At the PBEsol level, a (010) slab of monoclinic CdHgMgTe₃ [Cm, no. 8] (9.2 Å thick film) shows a calculated direct band gap of 1.455 eV.
According to HSE06, a (001) thin film of germanium dioxide (thickness: approx. 10 Å) has a calculated direct band gap of 4.445 eV.
At the HISS level, a (112̄0) slab of rhombohedral AgLaSeTe [R3̄m, no. 166] (9.5 Å thick film) shows a calculated direct band gap of 2.619 eV.
According to HSE03, the (11-20) surface of RbAlPH [P63mc] (4.0 Å film) has a calculated direct band gap of 2.865 eV.
At the HSE06 level, Cs2AgCuO4 [Amm2] shows a calculated direct band gap of 3.221 eV.
At the HSE06 level, a (100) slab of orthorhombic Ca₂HfO₄ [Pbam, no. 55] (11.4 Å thick film) shows a calculated direct band gap of 3.759 eV.
At the HSE06 level, monoclinic PbSn₅Te₆ [C2/m, no. 12] shows a calculated direct band gap of 0.412 eV.
At the HSE06@PBE level, an isolated sheet of orthorhombic BiI₂S₂Sb [Pmn2₁, no. 31] (1 layer thick) (remark: doubtful: the k-points may have missed a band edge, or a crossing of bands) shows a calculated direct band gap of 2.440 eV.
According to HSE06+D3, monoclinic BBiCaS₄ [C2/m, no. 12] has a calculated direct band gap of 2.730 eV.
At the sX-LDA level, an isolated sheet of trigonal Al₂Br₃P₃Si₂ [P31m, no. 157] (1 layer thick) shows a calculated direct band gap of 2.884 eV.
According to WC, a (010) slab of orthorhombic H₂INa₃ [Immm, no. 71] (9.4 Å thick film) has a calculated direct band gap of 3.821 eV.
According to sX-LDA, the (010) surface of CdTe [Pnma] (9.5 Å film) has a calculated direct band gap of 1.949 eV. When bulk CdTe (F-43m) is measured, the band gap is 1.56 eV (bulk).
According to HSE06, a (010) slab of monoclinic Cl₆RbV [C2/m, no. 12] (17.2 Å thick film) has a calculated direct band gap of 1.969 eV.
According to HSE06, a (100) slab of orthorhombic Cd₄STe₄Zn [Imm2, no. 44] (6.7 Å thick film) (remark: doubtful: the cells may differ in a second way, such as a distortion that only some of them made, so their differences needn't come from the stated change) has a calculated direct band gap of 2.068 eV.
At the GLLB-SC level, a sheet of SbInSeTe2 [R3m] (1 layer) shows a calculated direct band gap of 1.226 eV.
According to HSE06, a (100) slab of orthorhombic yttrium tantalate [Pmn2₁, no. 31] (8.9 Å thick film) has a calculated direct band gap of 4.648 eV. In the lab, bulk YTaO4 (C2/c) shows a band gap of 5.0 eV (transmittance).
At the HSE06 level, a (001) slab of monoclinic aluminum niobate [P2/c, no. 13] (4.9 Å thick film) shows a calculated direct band gap of 4.181 eV.
At the vdW-DF3-opt2 level, a (110) slab of orthorhombic AgBaSe₃Y [Cmcm, no. 63] (4.0 Å thick film) shows a calculated direct band gap of 0.927 eV.
According to HSEsol, the (100) surface of Zn2GaPN4 [I-4] (4.5 Å film) has a calculated direct band gap of 2.152 eV.
According to HSE06, a (010) slab of orthorhombic C₂CsK [Pnma, no. 62] (8.8 Å thick film) has a calculated direct band gap of 3.338 eV.
At the BLYP level, the (11-20) surface of CdZn2S3 [R3m] (3.9 Å film) shows a calculated direct band gap of 2.983 eV.
At the r2SCAN+SOC level, the (11-20) surface of BaSiF6 [R-3m] (14.4 Å film) shows a calculated direct band gap of 8.192 eV.
At the HISS level, a (001) slab of monoclinic BaLa₂O₆Sn [P2₁/c, no. 14] (13.1 Å thick film) shows a calculated direct band gap of 4.293 eV.
According to r2SCAN+SOC, RbHgBiBr6 [P312] has a calculated direct band gap of 2.717 eV.
At the HSE06 level, the (001) surface of Pb2PdCl6 [P21/c] (4.0 Å film) shows a calculated direct band gap of 3.268 eV.
At the HSE06 level, a (110) slab of orthorhombic GeHgSe [Pmn2₁, no. 31] (16.6 Å thick film) shows a calculated direct band gap of 0.990 eV.
According to HISS, SrLa2S2F4 [I4/mmm] has a calculated direct band gap of 3.134 eV.
At the r2SCAN level, a (100) film of KNa2VO4 (about 14 Å thick (on the ordered crystal's own axes), with Se for the outermost O) shows a calculated direct band gap of 1.916 eV.
At the WC level, a (010) slab of orthorhombic BiInO₄ [Cmmm, no. 65] (10.6 Å thick film) (remark: doubtful: the gap is so narrow that the bands may be crossed or inverted) shows a calculated direct band gap of 0.127 eV.
According to rVV10, trigonal lead iodide [P3m1, no. 156] has a calculated direct band gap of 1.972 eV. Experimentally, PbI2 (P-3m1) has a band gap of 2.55 eV (a direct gap, at about 4 K, from the exciton series).
At the HSE06+D3 level, an isolated sheet of monoclinic Ga₃InSe₂Te₂ [Cm, no. 8] (2 ML) shows a calculated direct band gap of 1.269 eV.
At the PBEsol level, the (110) surface of In2F3 [C2/m] (8.2 Å film) shows a calculated direct band gap of 2.038 eV.